Simulation summary

DFT-LDA gives rock-salt CdO ((001) in-plane biaxial strain of -1%) a calculated Eg of 0.00 eV. Experiment gives unstrained CdO (Fm-3m) an optical gap of 2.1 eV (mostly optical values, may exceed electronic gap). GW (G₀W₀@r²SCAN) predicts that PdSe5SF2 (P1) has a calculated Eg of 1.93 eV. HSE gives Al7Sb5As2 (R3m) (at 3 GPa) a calculated Eg of 1.26 eV. PBEsol+DMFT gives D019 Co3Mo a calculated Eg of 0.00 eV. CAM-B3LYP gives Sr4As2ClBr (P1) a calculated Eg of 4.58 eV. DFT-LDA gives B2 NiTi a calculated Eg of 0.00 eV. In experiments on NiTi (Pm-3m), the band gap is 0 eV (austenite, metallic, no gap). GGA-PBEsol gives Al2Cr (P6/mmm) a calculated Eg of 0.00 eV. PBE0 predicts that wurtzite-derived Mg2PN3 has a calculated Eg of 5.86 eV. Experiment gives it a band gap of 5.3 eV (powder, N K-edge X-ray emission and absorption spectroscopy). HSE06+D3 predicts that LiO2Br (P42/ncm) ((001) in-plane biaxial strain of -1.2%) has a calculated Eg of 3.11 eV. HSE gives Mo4Ti5 (P-3m1) a calculated Eg of 0.00 eV. LDA+SOC predicts that TiAl3-type InPd3 (I4/mmm) has a calculated Eg of 0.00 eV. HSE06+D3 predicts that SnZrHfSe6 (R-3) (R-3 site ordering, fraction of unlike pairs = 100%) has a calculated Eg of 0.75 eV. r²SCAN+D3(BJ) predicts that C5H3At2N (Fmm2) (with the lattice vectors of C5H3I2N) has a calculated Eg of 2.64 eV. HSE predicts that D019 SnNi3 (P = 2 GPa) has a calculated Eg of 0.00 eV. In experiments on SnNi3 (P63/mmc) at ambient pressure, the band gap is 0 eV (a metal, no gap). r²SCAN predicts that PdTa3 (Cmmm) (P = 12 GPa) has a calculated Eg of 0.00 eV. GGA-PBEsol predicts that RbMgCuTe2 (I-4m2) (+2% uniaxial strain along [110]) has a calculated Eg of 1.59 eV. GGA-PBEsol gives Cr2B3 (Cmcm) ([100], [001] shear strain component = +2.4%) a calculated Eg of 0.00 eV. HSE gives ZrTlAg3S4 (P-43m) ((001) in-plane biaxial strain of -0.5%) a calculated Eg of 2.88 eV. HSEsol gives CsLaSeTe (R3m) a calculated Eg of 2.30 eV. DD-r²SCANH predicts that WNbAgO6 (P-421m) has a calculated Eg of 4.10 eV. r²SCAN0 predicts that CH7Ga3O (P-1) has a calculated Eg of 4.57 eV. LMBJ gives GeSe2 (C2/c) a calculated Eg of 0.73 eV. In experiments on GeSe2 (amorphous), the optical gap is 2.25 eV. WC predicts that Fe3Au5CoNi (Pm) has a calculated Eg of 0.00 eV. GGA-PBEsol predicts that Ag2CoSc3 (Cmmm) has a calculated Eg of 0.00 eV.